First-principles data

GGA-PBEsol run on CaZnO2 in P3m1, +2% biaxial strain in the (0001) plane finished: volume = 11.8 Å³ per atom
GGA-PBEsol run on Nb2Se5 in No. 139, at 4 GPa finished: volume = 34.3 Å³ per atom
MACE-MPA-0 (machine-learned potential) run on VNbO4 in No. 65, +2.25% uniaxial strain along [001] finished: volume = 11.7 Å³ per atom
r²SCAN run on InYN2 in No. 129, +1.5% biaxial strain in the (001) plane finished: volume = 14.0 Å³ per atom
GGA-PBEsol run on Ba2ZrTiO6 in Pmm2 finished: volume = 13.8 Å³ per atom
GGA-PBE run on gamma-Co2SiO4, -2% uniaxial strain along [001] finished: volume = 9.6 Å³ per atom; vs experimental value: unstrained Co2SiO4 (Pnma): volume = 10.57 Å³/atom (diffraction)
PET-OMat-S (machine-learned potential) run on ScNbO4 in P-4m2, at 9 GPa finished: volume = 10.5 Å³ per atom
GGA-PBE run on NiTi7Si8 in No. 8, -3% biaxial strain in the (001) plane finished: volume = 14.4 Å³ per atom
MACE-MPA-0 (machine-learned potential) run on Na3As-type Rb3As in No. 194, +2% biaxial strain in the (0001) plane finished: volume = 45.2 Å³ per atom
r²SCAN run on fluorite-type LaH2 in No. 225 finished: volume = 15.2 Å³ per atom; vs experimental value: volume = 15.00 Å³/atom (diffraction)
rSCAN run on CsCl-type RuAl finished: volume = 13.3 Å³ per atom; vs experimental value: volume = 13.39 Å³/atom (diffraction)
r²SCAN run on Nb2Ta2AsP3 in No. 5 finished: volume = 16.2 Å³ per atom
PET-OMat-S (machine-learned potential) run on delafossite CuTaN2 in R-3m finished: volume = 12.6 Å³ per atom; vs experimental value: volume = 12.38 Å³/atom (293 K, diffraction)
GGA-PBE run on AlScN2 in No. 123, +2% biaxial strain in the (110) plane finished: volume = 10.5 Å³ per atom
LDA run on Al2TeSe in No. 160 finished: volume = 27.1 Å³ per atom
vdW-DF-cx run on rhombohedral TiBaO3, -1.5% uniaxial strain along [0001] finished: volume = 12.7 Å³ per atom; vs experimental value: unstrained TiBaO3 (R3m): volume = 12.84 Å³/atom (diffraction)